| formula | space group | system | experiment | method | remark | result |
|---|---|---|---|---|---|---|
| Cr₄NiV₅ (101) | P4/mmm | film 8.5 angstroms in thickness | - | LDA | - | density of states within about 0.2 eV of the Fermi level 1.053 states/eV per atom |
| S₄SiTl₄ | Cc | - | a = 12.518, b = 11.241, c = 7.567 Å (crystal structure determination by diffraction, on the paper's own axes) | r²SCAN | - | lattice constant a 12.73 Å; lattice constant b 11.42 Å; lattice constant c 7.665 Å; β of the conventional cell 113.6 ° |
| rock-salt magnesia | - | - | band gap 7.8 eV (rock-salt, approximate) | PBE0 | - | computed widest gap near the Fermi level 7.244 eV; computed gap between filled and empty levels 7.244 eV |
| Bi₄Ca₂Ga | I4/mmm | neutral antisite gallium on the bismuth sublattice (Ga_{Bi}), simulation box of 28 atoms | - | HSE06 | - | density of states within about 0.4 eV of the Fermi level 0.383 states/eV per atom |
| SrAl2Se4 | Cccm | Hg substituting for Al, 1 in 16 | - | MACE-MPA-0 (machine-learned potential) | - | substitution energy 2.3 eV |
| AlGaIn₂Ni₁₂ | I4/mmm | - | - | PBEsol+DMFT | - | computed band gap 0.0 eV |
| CsSe₄TlY₂ (112̄0) | P6̄m2 | film 6.2 angstroms in thickness | - | HSE06 | - | computed band gap 2.3 eV |
| InNNi₃ | Pm3̄m | - | - | LDA | - | density of states within about 0.4 eV of the Fermi level 0.474 states/eV per atom |
| Cu₄MnTe₄ | I4̄2m | - | - | r²SCAN | - | density of states within about 0.4 eV of the Fermi level 0.461 states/eV per atom; spin polarisation near the Fermi level 25.97 %; largest spin moment on one atom 4.115 μB |
| AgIn₃La₂ | P3m1 | neutral antisite indium on the silver sublattice (In_{Ag}), vs. pure elements, 36 atoms/cell | - | HSE06 | doubtful: it includes the strain energy of another functional's geometry | formation energy -0.1 eV |
| SnTi₂ | P6₃/mmc | magnesium at the tin position (Mg_{Sn}), 1/12 substitution | - | PBEsol | doubtful | substitution energy 1.9 eV |
| Ge₂MgO₆Sn | R3 | - | - | HSE06 | - | computed band gap 4.0 eV |
| Ba₂MgP₂ | Cmc2₁ | - | - | r²SCAN+SOC | - | hole mass (harmonic mean over directions) 0.557 m_e |
| Pt3Al | I4/mcm | V substituting for Al, 1 in 8 | - | SOGGA11 | - | density of states within about 0.4 eV of the Fermi level 0.537 states/eV per atom |
| Al5PSb4 | Imm2 | neutral Sb-on-P antisite, 70-atom cell | - | HISS+SOC | - | computed widest gap near the Fermi level 1.533 eV; computed gap between filled and empty levels 1.533 eV |
| cadmium metaniobate | C2/m | - | - | r²SCAN | - | volume 13 Å³ per atom |
| AgPd₁₄Rh | Amm2 | neutral antisite silver on the palladium sublattice (Ag_{Pd}) (site 3 of 7), simulation box of 48 atoms | - | r²SCAN | doubtful | density of states within about 0.4 eV of the Fermi level 1.243 states/eV per atom; spin polarisation near the Fermi level -34.34 %; net spin moment of the cell 19.39 μB; largest spin moment on one atom 1.360 μB |
| HfNb₂O₈Ti | Imm2 | - | - | MACE-MPA-0 (machine-learned potential) | - | shear modulus (Hill average) 70.67 GPa; Young's modulus (Hill average) 189.0 GPa; Poisson's ratio (Hill average) 0.337; longitudinal speed of sound in a polycrystal 6.813 km/s; transverse speed of sound in a polycrystal 3.376 km/s; elastic Debye temperature 492.0 K |
| TlNiGaF6 | P312 | (11-20) surface, 5.2 Å film | - | HISS | - | largest spin moment on one atom 1.776 μB |
| BCuSe₂ | C2/m | arsenic at the selenium position (As_{Se}) (4-fold site), 1/16 substitution | - | AM05 | doubtful: it includes the strain energy of another functional's geometry | substitution energy 1.1 eV |
| CdI2-type nickel(IV) oxide | - | scandium at the nickel position (Sc_{Ni}), 1/9 substitution | - | rVV10 | doubtful | net spin moment of the cell 0.105 μB; largest spin moment on one atom 0.012 μB |
| Cd₄LaZn | Pmma | - | - | vdW-DF2 | doubtful: it includes the strain energy of another functional's geometry | formation energy -0.2 eV per atom |
| Co₁₁Pb₄Si | Pm3̄m | - | - | PBEsol | - | formation energy 0.4 eV per atom |
| CTe₂Y₄ | C2/m | - | - | PBEsol | - | lowest optical phonon at the zone centre (negative if imaginary) 69.57 cm⁻¹ |